Simulation summary

| compound | space group | system | observed | functional | formation energy per atom [eV per atom] |
|---|---|---|---|---|---|
| tetraindium triselenide (In<sub>4</sub>Se<sub>3</sub>) | Pnnm | - | - | PBE0 | -0.54 |
| senarmontite (antimony trioxide) | - | - | formation enthalpy -1440.6 kJ/mol for Sb4O6 (cubic, 298 K) | BEEF-vdW, with its ensemble's spread | -1.32 |
| orthorhombic silicon disulfide | - | - | formation enthalpy -250 kJ/mol (298 K, thermochemical tables) | PBE0 | -0.77 |
| C11b tungsten disilicide | - | - | formation enthalpy -22 kcal/mol, or -0.318 eV/atom (C11 tetragonal) | r²SCAN-L | -0.19 |
| L12 LaPd<sub>3</sub> | - | structure relaxed at the r²SCAN level | - | RPA | -0.79 |
| LaIr3 | R-3m | - | - | r2SCAN meta-GGA | -0.58 |
| dichromium nitride (Cr<sub>2</sub>N) | P-31m | - | formation enthalpy -114.7 kJ/mol (298 K) | vdW-DF3-opt2 | -0.53 |
| Heusler Co2MnSi | Fm-3m | - | formation enthalpy -169 kJ/mol (at 298 K, by direct synthesis calorimetry) | revPBE+D3 | -0.55 |
| C14 CaMg<sub>2</sub> | - | - | formation enthalpy -40.2 kJ/mol (Laves phase, 298 K, Sn solution calorimetry) | GGA-PBEsol | -0.13 |
| cementite (Fe3C) | Pnma | - | formation enthalpy 25.1 kJ/mol (298 K) | vdW-DF2 | 0.20 |
| 1T-SnSe2 | P-3m1 | - | formation enthalpy -0.432 eV/atom (298 K) | r²SCAN+D3 | -0.44 |
| 1T-titanium disulfide | - | - | formation enthalpy -407 kJ/mol (powder, thermochemical tables of Kubaschewski et al.) | OFR2 | -1.44 |
| MgS | F-43m | - | MgS (niningerite, Fm-3m): formation enthalpy -348 kJ/mol (298.15 K) | r2SCAN meta-GGA | -1.65 |
| CsCl-type LaAg | - | - | - | HSE06 hybrid DFT | -0.27 |
| K2NiF4-type distrontium ruthenate | - | - | - | revTPSS | -2.14 |
| Sm<sub>2</sub>Mn<sub>3</sub>Sb<sub>4</sub>S<sub>12</sub> | C2/m | - | - | vdW-DF2 | -0.89 |
| YGa | Cmcm | - | formation enthalpy -140 kJ/mol (powder, high-temperature direct synthesis calorimetry) | r²SCANh | -0.78 |
| indium(III) bromide (InBr<sub>3</sub>) | C2/m | - | formation enthalpy -428.9 kJ/mol (298 K) | GGA-PBEsol | -0.83 |
| yttrium chromate(V) (YCrO<sub>4</sub>) | I4<sub>1</sub>/amd | - | - | r²SCANh | -2.78 |
| rock-salt lutetium nitride | - | - | formation enthalpy -72.2 kcal/mol (NaCl type) | GGA-PBE | -1.76 |
| HoIr | Pm-3m | - | formation enthalpy -161 kJ/mol (298 K, high temperature calorimetry) | BEEF-vdW, with its ensemble's spread | -0.89 |
| zinc-blende ZnTe | - | - | formation enthalpy -119.2 kJ/mol, or -0.6177 eV/atom (experimental value from handbooks) | BLYP | -0.56 |
| molybdenum tribromide (MoBr<sub>3</sub>) | Pmmn | - | MoBr3 (phase not stated): formation enthalpy -284 kJ/mol (298 K) | r²SCANh | -0.88 |
| pyrite-type nickel disulfide | - | - | formation enthalpy -34 kcal/mol (298 K) | r²SCANh | -0.58 |
| bismuth oxyiodate (BiO(IO<sub>3</sub>)) | Pca2<sub>1</sub> | - | - | BLYP | -0.67 |
| erlichmanite (osmium disulfide) | - | - | formation enthalpy -146.9 kJ/mol (cubic, 298 K) | r²SCAN+D4 | -0.54 |
| sodium ferrite (NaFeO<sub>2</sub>) | Pna2<sub>1</sub> | - | formation enthalpy -698.3 kJ/mol, or -1.809 eV/atom (orthorhombic, 298 K) | r²SCAN+D4 | -1.82 |
| yttrium tritelluride (YTe<sub>3</sub>) | Cmcm | - | - | revPBE+D3 | -0.99 |
| MnP-type platinum monogermanide | Pnma | - | formation enthalpy -90.79 kJ/mol (direct synthesis calorimetry) | revTPSS | -0.49 |
| CsNO3 | P31 | - | formation enthalpy -506 kJ/mol (298 K) | LAK | -1.10 |
| Mn7SiO12 | I41/acd | - | formation enthalpy -4260 kJ/mol (braunite, 298.15 K) | rVV10 | -1.97 |
| hexagonal CeCo3B2 (cerium cobalt boride) | P6/mmm | - | - | r²SCAN+rVV10 | -0.40 |